Compound; Symmetry; Functional; Remark; Result; experiment
LaPaO4; Pbcm; HSE06; -; computed Eg^dir 4.70 eV; -
InAlSi2Se4S2; P1, triclinic; HSE06; -; computed Eg^dir 3.40 eV; -
Ra3TeO6; P-1, triclinic; HSE06; -; "computed Eg^dir 4.53 eV; crystal density 8.46 g/cm3; energy relative to competing phases -142 meV atom⁻¹"; -
SrPbSiO5; C2/c; HSE06; -; computed Eg^dir 3.32 eV; -
Rb2PbO3; Pnma, orthorhombic; HSE06; -; computed Eg^dir 2.73 eV; -
Ba2SrUO6; P21/c, monoclinic; HSE06; -; "computed Eg^dir 4.28 eV; crystal density 6.68 g/cm3"; -
Ca2HfO4; Pbam, orthorhombic; HSEsol; -; "computed Eg^dir 5.42 eV; crystal density 5.98 g/cm3"; -
LiMo3Re3Te8; P1, triclinic; HSE06; -; computed Eg^dir 1.26 eV; -
nickel pyrovanadate (Ni2V2O7); P21/c, monoclinic; r2SCAN+U; -; computed Eg^dir 2.82 eV; -
K16B8O21; P1, triclinic; HSE06; -; "computed Eg^dir 5.28 eV; crystal density 2.49 g/cm3; energy relative to competing phases 22 meV atom⁻¹"; -
MgIn10Se10S6; R3m, rhombohedral; r2SCAN; -; computed Eg^dir 0.29 eV; -
Dy6OsO12; R-3, rhombohedral; HSE06; 4f levels left out; computed Eg^dir 1.37 eV; -
Cs2NdCl5; Pnma, orthorhombic; HSE06; 4f levels left out; computed Eg^dir 5.90 eV; -
CsLaTa2O7; Pmc21, orthorhombic; HSE06; -; "computed Eg^dir 4.15 eV; computed electronic band gap Eg with SOC included 4.15 eV; crystal density 7.13 g/cm3; energy relative to competing phases 3 meV atom⁻¹"; -
β-NaFeO2-type lithium indium selenide; -; HSE06; -; computed Eg^dir 2.66 eV; band gap = 2.86 eV
Ca3TeSeS; Imm2, orthorhombic; HSE06; -; "computed Eg^dir 2.91 eV; computed electronic band gap Eg with SOC included 2.33 eV"; -
MgRu3Si4; P-1, triclinic; HSE06; -; "computed Eg^dir 0.51 eV; computed electronic band gap Eg with SOC included 0.51 eV"; -
Na2Li2Sr2CaSi2N6; P1; HSE06; -; "computed Eg^dir 3.37 eV; computed electronic band gap Eg with SOC included 3.01 eV"; -
LiBeSb; P63mc; HSE06; -; "computed Eg^dir 1.77 eV; computed electronic band gap Eg with SOC included 1.13 eV"; -
KGaHf2O6; Cmcm; HSE06; -; computed Eg^dir 5.61 eV; -
Na4CaSc(PO4)3; R3c; HSE06; -; computed Eg^dir 6.34 eV; -
K2Hf2SnO7; Pnma, orthorhombic; HSE06; -; "computed Eg^dir 4.82 eV; computed electronic band gap Eg with SOC included 4.81 eV"; -
Li3AcAs2; P-3m1, trigonal; HSE06; -; "computed Eg^dir 1.49 eV; computed electronic band gap Eg with SOC included 1.02 eV"; -
Ti2GeO6; Fddd, orthorhombic; HSE06; -; "computed Eg^dir 4.15 eV; crystal density 4.41 g/cm3; energy relative to competing phases 39 meV atom⁻¹"; -
Ca4Ge2S3; P63/mmc; HSE06; -; "computed Eg^dir 1.62 eV; computed electronic band gap Eg with SOC included 1.19 eV"; -
rhombohedral tungsten disulfide; -; HSE06; -; computed Eg^dir 2.36 eV; smallest direct gap = 2.06 eV (3R, 77 K, A exciton transition energy, exciton binding not added)
MgMoN2; P63/mmc, hexagonal; HSE06; -; "computed Eg^dir 2.38 eV; computed electronic band gap Eg with SOC included 1.26 eV"; -
lead(II) oxide (PbO); I41/a, tetragonal; HSE06; -; "computed Eg^dir 3.54 eV; crystal density 7.24 g/cm3; energy relative to competing phases 36 meV atom⁻¹"; "PbO (P4/nmm): smallest direct gap = 2.84 eV (300 K, optical absorption); PbO (litharge, P4/nmm): density = 9.14 g/cm³"
Cs9PTe3; Pm-3m, cubic; r2SCAN+rVV10; -; computed Eg^dir 0.80 eV; -
Na16B8O21; P1, triclinic; HSE06; -; "computed Eg^dir 5.29 eV; crystal density 2.54 g/cm3"; -
Mn4Sb2O9; P-3c1, trigonal; r2SCAN+U; -; "computed Eg^dir 1.39 eV; computed electronic band gap Eg with SOC included 1.39 eV"; -
InGaO3; Pna21, orthorhombic; HSE06; -; "computed Eg^dir 3.27 eV; computed electronic band gap Eg with SOC included 3.27 eV"; InGaO3 (β-Ga2O3 type, C2/m): band gap = 3.3 eV (approximate)